| crystal | symmetry | case | theory | remark | result | experiment |
|---|---|---|---|---|---|---|
| 3R-MoS₂ | - | under 4 GPa pressure | GFN1-xTB (tight binding) | doubtful: it relaxed to a cell whose proportions differ from the given one's by over 8% | lowest optical phonon at the zone centre (negative if imaginary) 250.0 cm⁻¹ | - |
| β-Br₃Ti | - | - | r²SCAN+D3(BJ) | - | lattice constant a 6.608 Å; lattice constant c 5.902 Å; density 4.280 g/cm³; mean distance to the nearest neighbour 2.556 Å; shortest distance from Br to its first shell of neighbours 2.556 Å; longest distance from Br to its first shell of neighbours 2.556 Å | a = 6.595, c = 6.095 Å (powder); Br3Ti (phase not stated): density 4.24 g/cm³ (293 K, pycnometry) |
| Au2Cu2SnSb | I4mm | +1% biaxial strain in the (001) plane | r²SCAN+SOC | - | density of states within about 0.2 eV of the Fermi level 0.280 states/eV per atom | - |
| tetragonal AgInSn₂ | P4/mmm, No. 123 | - | r²SCAN+rVV10+SOC | - | volume 23.8 Å³/atom | - |